Simulation summary

| Formula | Space group | System | experiment | Method | Result |
|---|---|---|---|---|---|
| Sc3O | R-3c | - | - | mBEEF | mean density of states in a window of roughly ±0.2 eV centred on E_F 1.043 states/eV per atom |
| selenium | R-3m | at 4 GPa | Se (P21/c) at ambient pressure: volume = 29.81 Å³/atom (299 K, diffraction) | r2SCAN+D4 | volume per atom 23.5 A^3/atom |